In6S7 (P21/m): theory against experiment

Volume: calculated: vdW-DF-cx 22.69 Å³/atom; PBE 24.13 Å³/atom; r2SCAN0 23.18 Å³/atom; r2SCAN+D4 23.05 Å³/atom; PBE0 23.49 Å³/atom; PBEsol 22.57 Å³/atom; r2SCAN 23.43 Å³/atom; HSE06 23.52 Å³/atom; BLYP 26.34 Å³/atom; SCAN 23.27 Å³/atom; MS2 23.14 Å³/atom; AM05 22.93 Å³/atom; LDA 21.8 Å³/atom; RPBE 25.44 Å³/atom | measured: 22.86 Å³/atom (diffraction)
Band gap: calculated: r2SCAN 0.46 eV; r2SCAN+D4 0.39 eV; DD-r2SCANH with spin-orbit coupling 0.82 eV; vdW-DF2 0.50 eV; DD-RSH-CAM with spin-orbit coupling 0.93 eV; HSE06 0.81 eV; PBE 0.35 eV; LDA 0.08 eV; PBE0 1.44 eV; revPBE+D3 0.16 eV; r2SCAN's gap plus its shift to 300 K, by r2SCAN's harmonic phonons, and in part a learned potential's expansion of a structure that it relaxed and DFT didn't, on the r2SCAN structure 0.40 eV; PBEsol 0.06 eV; LAK 0.95 eV; G0W0 from r2SCAN, plus r2SCAN's shift by spin-orbit coupling, on the r2SCAN structure 1.07 eV | measured: 0.93 eV (optical band-edge spectroscopy); 0.64 eV (single crystal, electrical conductivity and Hall coefficient against temperature)